According to PBEsol, Ti₂CuGa intermetallic [P4/mmm] has an electrical resistivity at 300 K of 26 micro-ohm cm.

According to r2SCAN, hexagonal PtSn has an electrical resistivity at 300 K of 8 micro-ohm cm.

At the PBEsol level, fluorite-type AuIn₂ shows an electrical resistivity at 300 K of 8 micro-ohm cm. When it is measured, the resistivity is 6.3 μΩ cm (273 K).

At the r2SCAN level, Mo₃Ag intermetallic [Pm-3m] shows an electrical resistivity at 300 K of 12 micro-ohm cm.

At the PBEsol level, MgLa intermetallic [Pm-3m] (at the lattice parameters of MgY) (remark: doubtful) shows an electrical resistivity at 300 K of 32 micro-ohm cm.

According to r2SCAN, fluorite-type PtGa₂ [Fm-3m] (at 6 GPa) has an electrical resistivity at 300 K of 11 micro-ohm cm. When PtGa2 (Fm-3m) at ambient pressure is measured, the resistivity is 19.05 μΩ cm (single crystal, 293 K, four-probe).

According to PBEsol, C15 ZrZn₂ [Fd-3m] has an electrical resistivity at 300 K of 68 micro-ohm cm.

According to r2SCAN, CsCl-type TiOs has an electrical resistivity at 300 K of 4 micro-ohm cm.

At the PBEsol level, MoPd₃ intermetallic [I4/mmm] shows an electrical resistivity at 300 K of 15 micro-ohm cm.

According to PBEsol, K [Im-3m] (at 2 GPa) (remark: doubtful) has an electrical resistivity at 300 K of 1 micro-ohm cm. In the lab, K (Im-3m) at ambient pressure shows a resistivity of 7 μΩ cm (273 K).

According to r2SCAN, rock-salt TaC [Fm-3m] (uniaxial strain ε = +1.2% along [001]) has an electrical resistivity at 300 K of 21 micro-ohm cm. As measured, unstrained TaC (fcc, Fm-3m) has a resistivity of 30 μΩ cm (pyrolytic deposit).

At the PBEsol level, B2 CoAl (uniaxial strain ε = -1% along [001]) shows an electrical resistivity at 300 K of 4 micro-ohm cm. Experimentally, unstrained CoAl (Pm-3m) has a resistivity of 16.6 μΩ cm.

At the r2SCAN level, NaTl-type LiZn [Fd-3m] shows an electrical resistivity at 300 K of 7 micro-ohm cm.

At the r2SCAN level, NbWMo₂ intermetallic [Fm-3m] shows an electrical resistivity at 300 K of 5 micro-ohm cm.

According to r2SCAN, C15 LaAl₂ has an electrical resistivity at 300 K of 51 micro-ohm cm.

According to PBEsol, NbSiAs [P4/nmm] (+2% equibiaxial strain in (001), other strain components zero) (remark: doubtful) has an electrical resistivity at 300 K of 49 micro-ohm cm. Experimentally, unstrained NbSiAs (P4/nmm) has a resistivity of 410 μΩ cm (300 K).